Calculated properties

rVV10 run on hexagonal ordered W0.75Mo0.25Te2 [No. 187] finished: volume = 27 Å³ per atom
RPBE run on trigonal In2GaN3 [No. 156] finished: calculated band gap = 0.0 eV
DFT-r2SCAN run on tetragonal In2Pt [No. 140] finished: elastic constant C33 = 193.3 GPa, elastic constant C44 = 27.07 GPa, Poisson's ratio (Hill average) = 0.343, longitudinal speed of sound in a polycrystal = 3.670 km/s, transverse speed of sound in a polycrystal = 1.793 km/s, elastic Debye temperature = 219.1 K
PBE0 run on rhombohedral FeAgC2O6 [No. 148], -2% [0001] uniaxial strain (remark: not the ground state) finished: magnetic moment = 0.5 μB per atom
DFT-r2SCAN run on monoclinic InNi2Sb [No. 4], at p = 9 GPa finished: density of states within about 0.2 eV of the Fermi level = 0.388 states/eV per atom
SevenNet-l3i5 (machine-learned potential) run on orthorhombic Sn3SSe2 [No. 65], under +2.4% shear between [100] and [001] finished: energy relative to the unstrained cell = 0.591 meV/atom, shear stress = 0.295 GPa
revPBE run on monoclinic ordered Ga0.4Al0.6 [No. 12] finished: calculated band gap = 0.0 eV
Tersoff (force field) run on trigonal ordered Ge0.75Si0.25 [No. 156] (remark: without LO-TO splitting) finished: highest zone-center phonon = 429 cm⁻¹
DFT-PBE run on cubic Co [No. 225] finished: bulk modulus = 211 GPa; vs expt.: bulk modulus 182 GPa (300 K)
DFT-PBE run on cubic InPd [No. 221], +3% (001) biaxial strain finished: volume = 18 Å³ per atom
PBE+D3(BJ) run on monoclinic ordered MoS1.5Se0.5 [No. 12], (100)-plane biaxial strain: +1.6%, cell clamped out of plane (remark: doubtful) finished: electron effective mass = 0.65 electron masses
DFT-r2SCAN run on MgLu [Pm-3m] finished: density of states within about 0.2 eV of the Fermi level = 0.952 states/eV per atom, mean Fermi velocity = 4.551 10⁵ m/s
DFT-PBEsol run on WMo3SeTe7 [Pm], -0.5% uniaxial strain along [100] finished: density of states within about 0.4 eV of the Fermi level = 0.342 states/eV per atom
DFT (LDA) run on trigonal ordered Sn0.25Ge0.375Si0.375 [No. 156], at p = 8 GPa (remark: without LO-TO splitting) finished: highest zone-center phonon = 460 cm⁻¹
MACE-MPA-0 (machine-learned potential) run on alpha-Sn2P2O7 [P21/c] finished: volume = 16 Å³ per atom; vs expt.: Sn2P2O7 (P-1): volume 15.19 Å³/atom (293 K, diffraction)
PBE0@PBE run on monoclinic SnSi2O6 [No. 5] finished: calculated smallest direct gap = 6.037 eV
DFT-PBEsol run on monoclinic HfSi3O8 [No. 10] finished: hole mass (harmonic mean over directions) = 1.613 m_e
GFN1-xTB (tight binding) run on trigonal VSi3C4 [No. 156] finished: volume = 11 Å³ per atom
DFT-PBE run on Sc2InN3 [P-3m1] finished: volume = 12 Å³ per atom
revPBE run on triclinic ordered Si1.25Ge1.75P4 [No. 1] finished: electron effective mass = 0.37 electron masses
HSE06@PBE run on orthorhombic ordered W0.75Mo0.25O3 [No. 25], -1.5% (001) biaxial strain finished: calculated smallest direct gap = 2.017 eV
DFT-PBEsol run on orthorhombic MoSb2 [No. 58], +1.6% (001) biaxial strain (remark: doubtful) finished: density of states within about 0.2 eV of the Fermi level = 1.097 states/eV per atom, energy relative to the unstrained cell = 2.947 meV/atom
PBE0 run on monoclinic ordered Hf0.5Zr0.5Cl2F2 [No. 3] finished: calculated band gap = 6.2 eV
DFT (LDA) run on KFeSe2 [C2/c], -0.75% biaxial strain in the (001) plane finished: hole mass (harmonic mean over directions) = 0.920 m_e, largest spin moment on one atom = 2.929 μB; vs expt.: unstrained KFeSe2 (C2/c): ordered moment 3 μB (for Fe, moment perpendicular to chain)
DFT-PBE run on trigonal ordered Na0.5Li0.5TaO2 [No. 164] finished: elastic Debye temperature = 510.8 K
rev-vdW-DF2 run on BaSr4 [R-3m] finished: volume = 56 Å³ per atom
DFT (LDA) run on tetragonal ordered Cs0.6K0.4Cl [No. 123] (remark: doubtful) finished: hole mass (harmonic mean over directions) = 1.481 m_e
PBE0 run on trigonal ordered Cd0.5Zn0.5S0.5Se0.5 [No. 156], at p = 6 GPa finished: calculated band gap = 2.5 eV; vs expt.: Cd0.5Zn0.5S0.5Se0.5 (wurtzite, P63mc): band gap 2.45 eV (film, 300 K, optical transmission)
DFT-r2SCAN run on orthorhombic NbTiO4 [No. 65] (remark: doubtful: it includes the strain energy of another functional's geometry) finished: formation energy = -3.0 eV per atom
PET-OMat-S (machine-learned potential) run on tetragonal InScLa2O6 [No. 123] (remark: without LO-TO splitting) finished: highest zone-center phonon = 728 cm⁻¹
PBEsol+U run on Ti3ZrO8 [P-4m2] finished: calculated smallest direct gap = 2.764 eV
DFT-PBE run on kappa-CoMo4Hf9 finished: largest spin moment on one atom = 0.000 μB